DFT (PBE) predicts that Sr2TiNbO6 [P4/mmm] (-2% biaxial strain in the (001) plane) has a mean density of states in a window of roughly ±0.2 eV centred on EF of 0.194 states/eV per atom, an E_strained − E_unstrained of 13.14 meV atom⁻¹ and an average in-plane normal stress (+ tensile, − compressive) of -8.441 GPa.

r2SCAN meta-GGA predicts that TlFe3Te3 [#176] has a mean density of states in a window of roughly ±0.4 eV centred on EF of 0.687 states/eV per atom, a DOS spin polarization near EF of 1.19 % and a largest on-site spin moment of 2.545 Bohr magnetons.

DFT (PBEsol) predicts that MgAl2HfO6 [P4/mmm] has a volume of 9.4 Å^3/atom.

PET-OMAD-S (machine-learned potential) gives CuIr [P-6m2] a volume of 13.0 Å^3/atom.

r2SCAN meta-GGA gives MnHfGe [#189] (+0.75% uniaxial strain parallel to [0001]) a total magnetic moment per atom of 0.89 μ_B/atom.

DFT (PBEsol) predicts that Sc2BiLaO6 [#155] has a volume of 13.0 Å^3/atom.

DFT (PBE) gives Pt a volume of 15.7 Å^3/atom. In experiments on it, the volume is 15.08 Å³/atom (diffraction).

DFT (PBE) predicts that HfZr3O8 [C2/m] has a volume of 11.1 Å^3/atom.

r2SCAN meta-GGA gives Pt4GeSi3 [Pmc21] (+1% uniaxial strain along [010]) a volume of 15.5 Å^3/atom.

PBE+D3(BJ) gives laitakarite (Bi4Se3) [#166] (biaxially strained by +2% in the (11-20) plane) a volume of 30.5 Å^3/atom. When unstrained Bi4Se3 (R-3m) is measured, the volume is 30.08 Å³/atom (diffraction).

PET-OMat-S (machine-learned potential) gives In2Hg3Pt3 [#6] (remark: without LO-TO splitting) an ω_max(Γ) of 184 cm-1.

r2SCAN meta-GGA gives WFeLiO4 [#95] a total magnetic moment per atom of 0.43 μ_B/atom.

DFT (PBEsol) predicts that Ti3HfO8 [#115] (remark: doubtful: it includes the strain energy of another functional's geometry) has a formation energy from the elements of -3.14 eV atom⁻¹.

DFT (PBEsol) predicts that Cr2HfN3 [#139] has a total magnetic moment per atom of 0.88 μ_B/atom.

PET-MAD-S 1.6 (machine-learned potential) gives Cd2SSe [P3m1] (+2% uniaxial strain along [0001]) a volume of 27.2 Å^3/atom.

RPBE predicts that GaScAl2O6 [I-42m] has a volume of 9.9 Å^3/atom.